Formula, Space group, Case, Functional, Remark, V/N [Å³ per atom], lab value
ScIrGa, P-6m2, -, r2SCAN, -, 16.7, -
Cd2Ag2I5Cl, Cm, -, PET-OMAD-S (machine-learned potential), doubtful: it relaxed to a cell whose proportions differ from the given one's by over 8%, 33.5, -
GaFeMn2, F-43m, biaxially strained by -3% in the (001) plane, PBEsol, doubtful, 11.3, -
MgLi2Br4, Cmmm, -, HSE06, -, 23.8, -
IrPtLaP2, I-4m2, -, HSE06, -, 17.7, -
CsHO, Cmc21, -1.5% biaxial strain in the (001) plane, LDA, -, 16.1, -
tetragonal zircon BiVO4, I41/amd, -0.8% biaxial strain in the (001) plane, LDA, -, 13.9, unstrained BiVO4 (I41/amd): volume = 14.63 Å³/atom (diffraction)
AgY2Mg, P4mm, -, r2SCAN, -, 25.7, -